Calculated properties

Al2SSe2 (Cm, monoclinic) (in the Ga2Se2S lattice) was studied in HSE06+D3(BJ), where its calculated min. direct gap equals 3.167 eV.

θ-aluminum(III) oxide (C2/m, monoclinic) was studied in HSE06, where its calculated min. direct gap equals 6.878 eV. Measurements on Al2O3 (α, R-3c) find a band gap of 8.8 eV (direct).

ordered Cs0.5K1.5Te (P-4m2, tetragonal) (in the CsK3Se2 lattice) was studied in HSE06, where its calculated min. direct gap equals 3.166 eV.

Within HSE06+D3, Ca2Ga2Se5 (P-3m1, trigonal) is found to have a calculated min. direct gap of 0.887 eV.

lime (CaO) (-1.6% uniaxial deformation along [110]) was studied in rev-vdW-DF2, where its calculated min. direct gap equals 4.017 eV. When unstrained CaO (NaCl type, Fm-3m) is measured, the smallest direct gap is 6.88 eV (single crystal, 2 K, direct gap at X point).

Within HSE06, ordered Hg0.25Zn0.75Se0.25Te0.75 (R3m, rhombohedral) (at a pressure of 2 GPa) is found to have a calculated min. direct gap of 0.772 eV.

GaInSSe2 (Cc, monoclinic) (-1% (010) biaxial strain) was studied in HISS, where its calculated min. direct gap equals 2.534 eV.

InN4Sc2Y (R3m, rhombohedral) was studied in MS2, where its calculated min. direct gap equals 1.798 eV.

Within HSE06, Cu2CaSnSe3S (Cm) is found to have a calculated min. direct gap of 1.605 eV.

Within GW (G0W0 from HSE06), monoclinic HfO2 (P21/c) is found to have a calculated min. direct gap of 6.274 eV. In experiments on HfO2 (P21/c), the smallest direct gap is 5.61 eV (monoclinic, powder, 300 K, diffuse reflectance).

CsKSe (R-3m, rhombohedral) was studied in TPSSh, where its calculated min. direct gap equals 3.103 eV.

ordered Hg0.25Zn0.75Se0.5Te0.5 (R3m, rhombohedral) (+1% uniaxial deformation along [1-100]) was studied in HSE06, where its calculated min. direct gap equals 0.450 eV, its strain energy equals 0.510 meV/atom and its uniaxial tensile stress (negative in compression) equals 0.593 GPa.